Computed values

[r2SCAN+rVV10] O8 Sn3 Ti1 (space group P2/c): V/N = 11.3 Å³/atom
[r2SCAN+U+rVV10] F6 Mg1 Ni2 (space group P3̄1m): V/N = 10.7 Å³/atom
[r2SCAN+rVV10] Ag6 Bi1 C1 O11 (space group Imm2): V/N = 12.9 Å³/atom
[DFT-r2SCAN] Mo1 N8 Sc4 Zr3 (space group R3̄m): V/N = 11.4 Å³/atom
[DFT-r2SCAN] KMgBi (space group Pnma): V/N = 31.9 Å³/atom
[r2SCAN+U+rVV10] VF4 (space group Pmna): V/N = 12.1 Å³/atom; vs measured: VF4 (P21/c): volume 12.83 Å³/atom (diffraction)
[r2SCAN+rVV10] Ac2SbP (space group P63/mmc): V/N = 35.2 Å³/atom
[DFT-r2SCAN] B2 O3 (space group I4̄3d): V/N = 19.0 Å³/atom; vs measured: B2 O3 (P3121): volume 9.05 Å³/atom (diffraction)
[DFT-HSE06] Mg1 O6 Zn5 (space group P31m): V/N = 11.9 Å³/atom
[r2SCANh] Al13 Ga2 La15 O48 Pb2 (space group R3): V/N = 11.2 Å³/atom
[DFT-r2SCAN] Ir4 Si1 (space group Cmmm): V/N = 14.6 Å³/atom
[DFT-r2SCAN] Ge1 Ti2 (space group P6̄2m): V/N = 16.2 Å³/atom
[DFT-r2SCAN] Co5 Ni3 (space group Cmmm): V/N = 10.7 Å³/atom
[r2SCAN+rVV10] SrTh13RuS13 (space group P4/mmm): V/N = 23.5 Å³/atom
[DFT-r2SCAN] As1 Ge2 Sc4 Se1 (space group R3̄m): V/N = 20.8 Å³/atom
[r2SCAN+rVV10] F4 H4 Hg1 O1 (space group P3̄m1): V/N = 11.7 Å³/atom